crystal	space group	functional	volume [Å³/atom]	experiment
sodalite-type Ca4Al6O12Te	-	DFT-r2SCAN	17	-
BiGeSbO6	P312	DFT-r2SCAN	13	-
Ag1 S1 Sb1	Pnma, orthorhombic	r²SCAN+rVV10	27	-
LiLa3Al2	P-3m1	DFT-r2SCAN	28	-
Ga8 O14 Si1	Pmc21, orthorhombic	DFT-r2SCAN	13	-
C2 Ga1 Ta3	P63/mmc, hexagonal	DFT-r2SCAN	13	-
As1 Sc2 Se1	P63/mmc, hexagonal	DFT-r2SCAN	21	-
Ga2SiO5	I41/amd	DFT-r2SCAN	11	-
Ca2La2In2N	I41/amd	DFT-HSE06	26	-
Zr2Hg	I4/mmm	DFT-r2SCAN	22	-
Cu4 O4 S1 Te1	P213, cubic	DFT-r2SCAN	14	-
Nb2CAs MAX phase	-	DFT-r2SCAN	14	-
Ga1 La1 Te2	P21/m, monoclinic	r²SCAN+rVV10	29	-
BaCo2(PO4)2·H2O	C2, monoclinic	r²SCAN+U	12	-
P4 Sr3 Zn2	C2/m, monoclinic	r²SCAN+rVV10	23	-
trirutile cobalt antimonate	-	r²SCAN+U	11	volume = 11.14 Å³/atom (diffraction)
BaLaAlO4	P212121	DFT-r2SCAN	15	-
Fe4 Hf3 Ta1	P4/mmm, tetragonal	OFR2	15	-
As4 Ru1	C2221, orthorhombic	DFT-r2SCAN	19	-
MgCd4O5	I-4	DFT-r2SCAN	15	-
Na2Si2O5	Pbcn	DFT-HSE06	14	Na2Si2O5 (P21/c): volume = 13.09 Å³/atom (diffraction)
Al2 Ga1 Ta1	I4/mmm, tetragonal	DFT-r2SCAN	16	-
D022 TaNi3	I4/mmm	DFT-r2SCAN	12	volume = 12.26 Å³/atom (diffraction)
Cu1 Ga2 Li1 Te4	I-4, tetragonal	r²SCAN+rVV10	28	-